We ran PBE on CoMoSi (Pnma) and found that its cell length a is 6.043 Å, its length of lattice vector b is 3.625 Å, its c lattice constant is 6.917 Å, its mass density is 8.019 g cm⁻³, its avg. NN distance r_NN is 2.354 Å and its minimum distance between any two atoms is 2.264 Å.
We ran PBE+rVV10L on a sheet of WVS4 (C2/m) (3 layers) and found that its average DOS within approximately ±0.2 eV of the Fermi level is 0.501 states/eV per atom.
When a neutral S vacancy (next to 3 Pt) in TaPt3S2Se6 (Pm) (36-atom cell, from the pure elements) is calculated with PBE+D3(BJ) (remark: doubtful), the formation energy is 2.10 eV.
When Ti2NbCN2 (P-3m1) is calculated with PET-MAD-S 1.6 (machine-learned potential), the mean atomic volume is 10.2 Å3/atom.
When a nanosheet of ZrHfS2Se2 (Cm) (1L) is calculated with HSE06@PBE, the computed smallest valence-to-conduction band gap at the same k-point is 1.664 eV.
When silver indium ditelluride chalcopyrite is calculated with r2SCAN, the C44 is 19.89 GPa, the ν (Hill average) is 0.347, the speed of sound (longitudinal, polycrystalline) is 3.222 km/s, the transverse acoustic velocity v_T in polycrystalline form is 1.558 km/s and the θ_D from the mean sound velocity is 160.8 K. Experimentally, it has a longitudinal speed of sound of 3.159 km/s (diamond-like, ceramic, ultrasonic resonance interference), a transverse speed of sound of 1.504 km/s (polycrystal, 295 K, ultrasonic pulse-echo) and a Debye temperature of 156 K (calorimetric, low-temperature heat capacity).
When a La_Ta center in WTaS4 (P-6m2) (1/4 substitution) is calculated with optB88-vdW, the average DOS within approximately ±0.4 eV of the Fermi level is 0.262 states/eV per atom.
We ran HSE06@PBE on the Ge2N2O(010) surface (Cmc2_1) (film thickness 5.8 Å) and found that its ionization potential (IP) is 7.28 eV.